Computed values

A statistically disordered mixed crystal of Cd0.938Pb0.062S (P63mc, no. 186) was studied in r²SCAN+rVV10, where its ΔH_mix equals 14.7 meV per atom, its Ω (regular solution model) equals 0.502 eV per shared site, its crystal density equals 4.90 g/cm^3 and its (V − V_Vegard)/V_Vegard equals 0.1 %. Measurements on Zn2BaP2 (I4/mmm) find an ionisation energy of 4.9 eV (powder, photoelectron yield spectroscopy). Within r2SCAN, the beta-Zn2BaP2(001) surface (top layer a half layer of Ba, then P, from the bulk band edges) (remark: The ionisation energy lies outside the usual range, so it may be wrong) is found to have an ionization energy of 1.15 eV. A neutral missing Te atom (v(Te)) in monoclinic BaPTe3 (P21/c, no. 14) (in the tellurium-rich limit, 4e position at fractional coordinates 0.14, 0.2, 0.96) was studied in r²SCAN+rVV10, where its defect formation enthalpy ΔHf equals 0.66 eV. Within HSE06, the (-111) surface of Sn2Se3S (P-1) (ending in Se over S, from the bulk band edges) is found to have an EA of 5.41 eV. Within r²SCAN+rVV10, the monoclinic SbAs3Te6(001) surface (P21/m, no. 11) (top layer Te, then As, from the bulk band edges) is found to have an EA of 4.39 eV. Within r²SCAN with HSE06 band edges, a Sr interstitial (Sr(i)) in tetragonal SnSrO3 (defect formation energy minimized over growth conditions) (remark: further charges may be stable) is found to have a formation energy at the VBM for charge state +2 of 0.78 eV, a formation energy at the VBM for charge state +1 of 4.21 eV and a formation energy at the VBM for charge state 0 of 7.67 eV. Experiment gives GaTe (C2/m) an ionisation energy of 4.95 eV. Within HSE06, the epsilon-GaTe(0001) surface (top layer Te, then Ga, from the bulk band edges) is found to have an ionization energy of 4.84 eV. Within r2SCAN, the tetragonal Sc4GeTe3(101) surface (I4/mmm, no. 139) (top layer a half layer of ScTe, then Te) is found to have a perpendicular relaxation of the outermost scandium atoms away from the slab's central plane of -0.50 Å and a perpendicular relaxation of the outermost tellurium atoms away from the slab's central plane of 0.16 Å.